MgGe2 (P6/mmm) / DFT (LDA) / formation enthalpy: 0.02 eV atom⁻¹
AlB2-type CrB2 (P6/mmm), +0.5% uniaxial strain along [0001] / LAK / electronic DOS in a window of about ±0.4 eV centered on the Fermi energy: 0.442 states/eV per atom / maximum site-projected spin moment: 2.247 Bohr magnetons [lab value: unstrained CrB2 (hexagonal C32 (AlB2-type), P6/mmm): ordered moment 0.5 μB (single crystal, for Cr, neutron scattering)]
Fr3HBr2 (P-3m1) / hybrid DFT (HSE06) / V/N: 47.0 A^3/atom
ScIn2S4 (Imma) / SevenNet-l3i5 (machine-learned potential) / V/N: 24.2 A^3/atom
RhCo4Ga5 (P4/mmm), +1% uniaxial strain parallel to [001] / DFT (r2SCAN) (remark: doubtful) / V/N: 12.0 A^3/atom
Co2AlSn2 (P-3m1), (10-10) in-plane biaxial strain of +2% / hybrid DFT (HSE06) / electronic DOS in a window of about ±0.2 eV centered on the Fermi energy: 0.248 states/eV per atom / strain energy E_s: 9.811 meV/atom / half-trace of the in-plane stress tensor (compression negative): 4.894 GPa
Ba2Au4Zn3Ga (P-4m2), (001) in-plane biaxial strain of +1.5% / DFT (r2SCAN) / cell parameter a: 4.813 Å / c-axis lattice parameter: 9.912 Å / mass per unit volume: 9.606 g/cm3 / avg. NN distance r_NN: 2.807 Å / minimum first-shell coordination distance d_min of Ba: 3.415 Å / longest Ba–X distance (X = first-shell neighbor): 3.678 Å
ZnGa3 (Cmmm) / AM05 (remark: doubtful: it includes the strain energy of another functional's geometry) / formation enthalpy: 0.02 eV atom⁻¹
epsilon-Fe3C / DFT-PBEsol / V/N: 9.7 A^3/atom [lab value: Fe3C (Pnma): volume 9.66 Å³/atom (20 K, diffraction)]
Ti2Ru4Ni2B (I4/mmm) / MACE-MPA-0 (machine-learned potential) / compression modulus: 220 GPa
SrRhNiBiSb (P4/nmm), [100], [001] shear strain component = +6.75% / PBEsol+DMFT / calculated VBM–CBM gap: 0.00 eV
Sr2CuWO6 (I4/m) / DFT-PBEsol / V/N: 12.3 A^3/atom [lab value: volume 12.32 Å³/atom (diffraction)]